Computed values

Task: estimate the PET-OMat-S (machine-learned potential) result for Ba4Ni (Fdd2) (+1% biaxial strain in the (001) plane).
Answer: mean atomic volume 52.1 A^3/atom

Q: What does MACE-MPA-0 (machine-learned potential) give for Cd1 Mg4 O6 Zn1 (C2, #5)?
A: The mean atomic volume is 10.4 A^3/atom.

Task: estimate the SOGGA11 result for BaPtGe3 (I4mm).
Answer: mean atomic volume 21.9 A^3/atom
As measured, it has a volume of 21.31 Å³/atom (293 K, diffraction).

Task: estimate the rev-vdW-DF2 result for As1 Ge1 Se1 (Pnna, #52) (uniaxially strained by +3% along [100]).
Answer: mean atomic volume 26.0 A^3/atom
Experimentally, unstrained As1 Ge1 Se1 (Pnna) has a volume of 24.94 Å³/atom (diffraction).

Task: estimate the rVV10 result for C₅H₄N₂O₃Te₂ (P-1, #2).
Answer: mean atomic volume 13.4 A^3/atom

Task: estimate the r2SCAN+rVV10 result for Mo1 S4 Se2 Ta2 (P-6m2, #187) (biaxially strained by +3% in the (0001) plane).
Answer: mean atomic volume 21.6 A^3/atom

Q: What does MS1 give for Cd1 In3 Mg4 (P4/mmm, #123)?
A: The mean atomic volume is 22.3 A^3/atom.

Q: What does r²SCAN give for PtAgF6 (R-3) (at 4 GPa)?
A: The mean atomic volume is 12.6 A^3/atom.

Q: What does PBEsol+SOC give for MgNi2Te3 (P6322) (-0.8% biaxial strain in the (0001) plane)?
A: The mean atomic volume is 20.0 A^3/atom.

Task: estimate the PBEsol result for BiTe (bismuth monotelluride) (Fm-3m, #225) (biaxially strained by +0.75% in the (001) plane).
Answer: mean atomic volume 33.0 A^3/atom
When unstrained BiTe (Fm-3m) is measured, the volume is 33.85 Å³/atom (diffraction).

Task: estimate the r2SCAN+D3(BJ) result for C₇H₇BrN₂S (P-1, #2) (2 GPa).
Answer: mean atomic volume 10.3 A^3/atom
As measured, C7H7BrN2S (P-1) at ambient pressure has a volume of 11.90 Å³/atom (100 K, diffraction).

Q: What does SevenNet-0 (machine-learned potential) give for C2 N5 Nb6 Zr1 (Imm2, #44)?
A: The mean atomic volume is 11.4 A^3/atom.